We ran GGA-PBEsol on Li5PS (P4/mmm) (remark: without LO-TO splitting) and found that its top zone-centre optical mode is 483 cm⁻¹.

When WHf3S8 (P-6m2) is calculated with HSE06+D3(BJ), the compression modulus is 57 GPa.

We ran HSE on Sc6Al2CN (Fm-3m) and found that its calculated VBM–CBM gap is 0.00 eV.

When PtNiSi (P42/mmc) is calculated with r²SCAN, the volumetric mass density is 11.19 g/cm^3, the mean distance to the closest neighbouring atom is 2.390 angstrom, the length of lattice vector a is 3.795 angstrom, the lattice parameter c is 5.812 angstrom and the avg. NN distance at the Pt site (4 neighbors) is 2.390 angstrom.

We ran HSE on HfZrMoCu (F-43m) (with the lattice vectors of HfZrMoIr) and found that its minimum optical phonon frequency ω_min at the Γ point (imaginary modes negative) is 153.7 cm⁻¹.

When AlB2-type CrB2 is calculated with PBEsol+DMFT, the largest screened d-shell local moment in the paramagnetic phase is 1.029 μ_B, the largest instantaneous d-shell magnetic moment is 2.138 μ_B and the mass enhancement m*/m is 2.518.

When ordered CdS0.6Te0.4 (I-4m2) (uniaxial [001] strain of -2.25%) is calculated with optB88-vdW, the V/N is 29.4 Å³/atom.

When SrCaBi2F10 (C2) is calculated with SOGGA (remark: doubtful: the cell and its end members may not have kept one structure), the ΔE_mix vs. C2/c SrBiF5 and C2/c CaBiF5 is 2.048 meV atom⁻¹.

We ran r²SCAN on La4Pd3O8 (I4/mmm) (remark: without LO-TO splitting) and found that its top zone-centre optical mode is 592 cm⁻¹.

When BaAg2SiS3Se (P1) is calculated with TM, the mh* (harmonic average over directions) is 0.410 m₀.

When Ag5H3F2 (C2/m) is calculated with GGA-PBEsol, the DOS within ~0.2 eV of EF is 0.091 states/eV per atom, the Voigt–Reuss–Hill shear modulus is 16.20 GPa, the Young's modulus (Voigt–Reuss–Hill average) is 45.93 GPa, the Poisson's ratio (Voigt–Reuss–Hill average) is 0.418, the speed of sound (longitudinal, polycrystalline) is 3.709 km s⁻¹ and the shear sound speed (polycrystalline) is 1.395 km s⁻¹.

We ran GGA-PBEsol on orthorhombic LaScO3 (Pnma) (+1.2% uniaxial strain along [010]) (remark: without LO-TO splitting) and found that its top zone-centre optical mode is 657 cm⁻¹.

We ran LAK on CuSnBi (P63mc) (remark: doubtful: it relaxed to a cell whose proportions differ from the given one's by over 8%) and found that its calculated VBM–CBM gap is 0.00 eV.

We ran r²SCAN on wurtzite MgSe (P63mc) and found that its V/N is 26.2 Å³/atom.

When InN (uniaxial [1-100] strain of -1.5%) is calculated with PBEsol+D3, the E_strain is 1.345 meV atom⁻¹ and the longitudinal stress in uniaxial tension (+) or compression (−) is -1.866 GPa.

When scheelite HfGeO4 (+2.4% equibiaxial strain in (001)) is calculated with AM05, the V/N is 10.6 Å³/atom. When unstrained HfGeO4 (I41/a) is measured, the volume is 10.34 Å³/atom (diffraction).